Task: estimate the r2SCAN result for a (100)-oriented surface of Co-Ni compound Co₂Ni in I4/mmm, No. 139 (thickness t = 6.1 Å).
Answer: magnetic moment per atom 1.51 μB per atom

Task: estimate the r2SCAN result for the neutral point defect V_Sn (site 2 of 3) in Ca-Co-Sn compound Ca₂CoSn₈ in P4/mmm, No. 123 (33-site supercell).
Answer: average nearest-neighbor outward relaxation at the defect site -0.058 angstrom and maximum host-atom displacement 0.174 angstrom

Task: estimate the PET-OMat-S+D3(BJ) (machine-learned potential) result for a neutral Hf vacancy (site 3 of 4) in Hf4SnSe9Te in Cm (30-atom cell, from the pure elements) (remark: doubtful: the cell, or its vacuum, may be too small for this result).
Answer: E_form 5.88 eV

Task: estimate the r2SCAN+rVV10 result for a free-standing 2D crystal of tin zinc sulfide (SnZnS₂) in P6₃mc, No. 186 (N = 4 layers) (remark: doubtful).
Answer: electron work function 3.38 eV

Q: What does HSE06 give for calcium tin selenide (Ca₂SnSe₄) in Pbam, No. 55?
A: The calculated gap between the highest occupied and lowest unoccupied levels is 0.956 eV.

Q: What does r2SCAN+rVV10+SOC give for a (010)-oriented surface of hafnium palladium silicide (HfPdSi₂) in Pmc2₁, No. 26 (thickness t = 20.9 Å) (remark: doubtful: it includes the strain energy of another functional's geometry)?
A: The E_surf is 2.82 J m⁻².

Q: What does PBEsol give for the Ti-Ta compound Ti₈Ta in I4/mmm, No. 139 (remark: without LO-TO splitting)?
A: The highest-frequency Γ mode without LO–TO splitting is 232 cm^-1.

Task: estimate the r2SCAN result for cadmium mercury sulfide (Cd₂HgS₃) in P3m1, No. 156.
Answer: length of lattice vector a 4.176 angstrom and c 10.21 angstrom

Q: What does HSE06 give for the neutral point defect Y_Ru (site 2 of 2) in Y-Ru-Au compound Y₅Ru₂Au in Fmmm, No. 69 (32 atoms per supercell, pure elements as reference) (remark: doubtful: it includes the strain energy of another functional's geometry)?
A: The E_form is 2.93 eV.

Q: What does rVV10 give for a sheet of CaI2 in R-3m (1 layer)?
A: The VBM depth below vacuum is 6.71 eV.

As measured, AgNCO (Cmcm) has an optical gap of 4.0 eV (optical).
Q: What does DD-r2SCANH give for AgNCO in Cmcm?
A: The calculated maximum gap around the Fermi energy is 4.251 eV and the calculated gap between the highest occupied and lowest unoccupied levels is 4.251 eV.

Task: estimate the SG4 result for Ga₄AlP₃As₂ in F222, No. 22.
Answer: volume 21.0 Å³/atom

Task: estimate the HISS result for a free-standing 2D crystal of TaSn₃S₄Se₄ in Pm, No. 6 (N = 3 layers) (remark: doubtful).
Answer: DOS near E_F (about ±0.2 eV) 0.176 states/eV per atom

Task: estimate the HSE06 result for a (101̄0)-oriented surface of lanthanum gold gallium germanide (La₃AuGa₃Ge₂) in P6̄2m, No. 189 (thickness t = 12.6 Å).
Answer: calculated electronic band gap 0.00 eV

Q: What does LDA give for a neutral Mg vacancy in KNaMg2P2 in P4mm (24-atom cell, from the pure elements) (remark: doubtful: it includes the strain energy of another functional's geometry)?
A: The E_form is 3.60 eV.

Task: estimate the r2SCAN result for La₄ZrSc₃Bi₂Sb₂ in C2, No. 5.
Answer: volume 29.4 Å³/atom